CoNiSbSn (space group P3m1) by DFT (r2SCAN) -> formation energy -0.10 eV/atom
Hg3(BO3)2 (space group R-3c) by DFT (r2SCAN) -> electron effective mass 1.24 m_e
Cu2GeHgS4 (space group I-4) by DFT (r2SCAN) -> density 5.50 g/cm³, cohesive energy 3.34 eV/atom [measured: Cu2GeHgS4 (tetragonal, low-temperature modification, I-42m): density 5.5339 g/cm³ (X-ray density)]
Pb3Sr2 (space group P4/mbm) by r2SCAN, for the best-conducting or the mean polarisation -> energy of the lowest plasmon for the best-conducting or the mean polarisation 10.55 eV
LaO6TaZr (space group P321) by DFT-PBEsol -> magnetic moment 0.00 μB/atom
ErF6NaRb2 (space group Fm-3m) by DFT (r2SCAN) (remark: without LO-TO splitting) -> highest zone-center phonon 514 cm-1
AsGePZn (space group P2) by a calculation of effective masses (r2SCAN on HSE06's structure, without spin-orbit coupling) -> hole mass in the lightest direction 0.20 mₑ, hole mass in the heaviest direction 0.62 mₑ, holes' distance to the next band at their edge 0.12 eV, electrons' least distance to the next band, among the states near their edge 0.55 eV, holes' least distance to the next band, among the states near their edge 0.07 eV, mean mass of the heavier carrier in r2SCAN 0.33 mₑ
Rh2Se3 (space group R-3c) by DFT (r2SCAN) -> shear modulus 61 GPa, Young's modulus 159 GPa
CoIn5La (space group P4/mmm) by DFT-PBE -> density 7.62 g/cm³, energy above competing phases 0 meV/atom, cohesive energy 3.26 eV/atom, states at Fermi level 0.44 per eV per atom
AgCuSn (space group Pnma) by DFT (r2SCAN) -> density 8.68 g/cm³, cohesive energy 3.28 eV/atom, states at Fermi level 0.287 per eV per atom
As2K5Pd2 (space group Cmcm) by r2SCAN+rVV10 -> energy above competing phases 12 meV/atom, states at Fermi level 0.33 per eV per atom
LaNbO6Ti (space group P3) by DFT (r2SCAN) -> density 5.12 g/cm³, energy above competing phases 21 meV/atom, cohesive energy 6.93 eV/atom
Bi4Br2Ru (space group C2/m) by r2SCAN+rVV10 -> density 8.28 g/cm³, energy above competing phases -19 meV/atom, cohesive energy 3.16 eV/atom
F12Hg3Rb2Sn2 (space group C2/m) by r2SCAN+rVV10 -> volume 17.9 Å³/atom
B2F7Rb (space group C2) by PBE0 -> calculated band gap 10.77 eV
Cs2O11Pb2Si4 (space group P-1) by DFT (r2SCAN) -> magnetic moment 0.00 μB/atom
AuSiY (space group P63/mmc) by DFT-PBE -> volume 20.9 Å³/atom [measured: AuSiY (P63mc): volume 20.03 Å³/atom (diffraction)]
defect chalcopyrite zinc aluminum selenide by hybrid DFT (HSE06) -> calculated band gap 3.30 eV [measured: band gap 3.52 eV (13 K, optical energy gap)]
monoclinic F6KLuRb2 by r2SCAN+rVV10 -> static dielectric constant 7.0
AlNaS2 (space group I4/mcm) by DFT-PBEsol (remark: without LO-TO splitting) -> highest zone-center phonon 488 cm-1
AsNaO5Ti (space group Cc) by at 0 K, PBEsol -> largest clamped Pockels coefficient r 42.64 pm/V, largest clamped n³r 455.7 pm/V, largest clamped n³r over the permittivity along the field 18.99 pm/V
3R-zirconium dichloride by r2SCAN+rVV10 -> density-of-states mass of the electrons 2.74 mₑ, electron mass in the lightest direction 0.83 mₑ, electron mass in the heaviest direction 0.93 mₑ, electrons' distance to the next band at their edge 1.05 eV, density-of-states mass of the holes 3.32 mₑ, hole mass in the lightest direction 0.47 mₑ
Mn2P2Sr (space group P-3m1) by r2SCAN+rVV10 -> density 4.13 g/cm³, cohesive energy 4.17 eV/atom
CuNi3Zn4 (space group I4/mmm) by DFT (r2SCAN) -> volume 11.8 Å³/atom